| formula | symmetry | system | functional | result | measured |
|---|---|---|---|---|---|
| tetragonal rutile vanadium(IV) oxide | - | neutral vanadium-site vacancy (v_{V}), 24-atom cell | GGA-PBE | N(E) within ~0.4 eV of EF 0.300 states/eV per atom; spin polarization near the Fermi level 65.19 %; total spin moment per cell 2.995 μ_B; maximum local spin moment 0.842 μ_B | - |
| NbP (niobium monophosphide) | P6̄m2, #187 | (112̄0) facet, 11.6 Å film | DFT-LDA | computed electronic band gap 0.00 eV | bulk NbP (non-centrosymmetric tetragonal, I41md): band gap = 0 eV (metallic, no gap) |